DFT results

With r2SCAN, we obtain for trigonal intermetallic TaTiW2Co8 (space group No. 156) a stiffness matrix element C33 of 482.1 GPa, a stiffness matrix element C44 of 84.81 GPa, a Poisson's ratio (Voigt–Reuss–Hill average) of 0.310, a longitudinal sound velocity vl (polycrystalline) of 5.969 km/s, a speed of sound (shear waves, polycrystal) of 3.130 km/s and a Debye characteristic temperature from elastic data of 456.6 K. With HSE06, we obtain for monoclinic AcLaTl2Te3Se (space group No. 12) (-1% (001) biaxial strain) a theoretical energy gap of 1.8 eV. With BEEF-vdW, we obtain for orthorhombic calcium cobalt copper oxide (Ca2CoCuO4) (space group No. 65) a near-Fermi-level density of states (DOS, window half-width ≈ 0.4 eV) of 0.340 states/eV per atom, a spin polarization P close to the Fermi level of -42.30 % and a maximum site-projected spin moment of 2.357 μB. Calculations on orthorhombic TiNbGe2Si2 (space group No. 22) with PET-OMat-S (machine-learned potential) yield a ΔHf of -0.4 eV atom⁻¹. With TM, we obtain for tetragonal intermetallic Sc5RhPt4 (space group No. 123) a theoretical energy gap of 0.0 eV. With r2SCAN, we obtain for monoclinic intermetallic Ti2CoAl5 (space group No. 12) a Debye characteristic temperature from elastic data of 550.4 K. Calculations on full-Heusler MnCo2Si with M06-SX yield a near-Fermi-level density of states (DOS, window half-width ≈ 0.2 eV) of 0.233 states/eV per atom, a spin polarization P close to the Fermi level of 18.73 % and a maximum site-projected spin moment of 3.623 μB. Measurements on it find an ordered moment of 3.57 μB (Heusler, for Mn). With PBEsol, we obtain for rhombohedral lutetium gold telluride (LuAuTe2) (space group No. 166) a lowest optical phonon frequency at Γ (imaginary shown as negative) of 15.50 1/cm. Calculations on monoclinic calcium tin chloride (CaSnCl4) (space group No. 12) (fixed CaSnBr4 cell) with r²SCAN+rVV10 yield a directionally averaged hole effective mass (harmonic mean) of 1.511 m₀. Calculations on tetragonal intermetallic Fe4Pt4Ni (space group No. 139) (pressurized to 16 GPa) with PET-OMat-S (machine-learned potential) yield an atomic volume of 12 Å³ per atom. Calculations on monoclinic dibarium trisilicate (space group No. 4) with PBEsol yield a lowest optical phonon frequency at Γ (imaginary shown as negative) of 48.73 1/cm, an average ε∞ of 2.876 and a long-wavelength refractive index n∞ averaged over polarisation directions of 1.696. Measurements on Ba2Si3O8 (P21/c) find a refractive index of 1.625 (powder, at 589 nm, middle principal value, immersion). With PBEsol, we obtain for Au2CuAgIn4Te8 (space group Amm2) (+3% biaxial strain in the (001) plane) an atomic volume of 32 Å³ per atom.